formula, space group, lab value, functional, formation enthalpy [eV/atom]
tetragonal K3ZnH5 (potassium zinc hydride), #140, -, DFT (r2SCAN), -0.32
rhombohedral BaTa2O11As2, #167, -, DFT-PBEsol, -2.29
LuCoIr2B2, Cmmm, -, DFT (r2SCAN), -0.67
C15 Ir2Gd, -, "formation enthalpy -210 kJ/mol (powder, direct synthesis calorimetry)", DFT (r2SCAN), -0.83
Hf5AlGe3, P63/mcm, -, DFT (r2SCAN), -0.60
LiZnAlF6, P2, -, DFT (r2SCAN), -3.27
triclinic SrMo2O11Se2, #2, -, r2SCAN+rVV10, -1.87
rhombohedral Zn3SbI3, #160, -, r2SCAN+D4, -0.36
rhombohedral ScMg2SbO6, #146, -, DFT (r2SCAN), -2.75
monoclinic ordered Ga1.125Al0.875O3, #6, -, DFT (r2SCAN), -2.62
trigonal Sc5Ga7O18 (scandium gallium oxide), #157, -, DFT (r2SCAN), -2.80
rhombohedral ScMo6S8 (scandium molybdenum sulfide), #148, -, DFT (r2SCAN), -0.99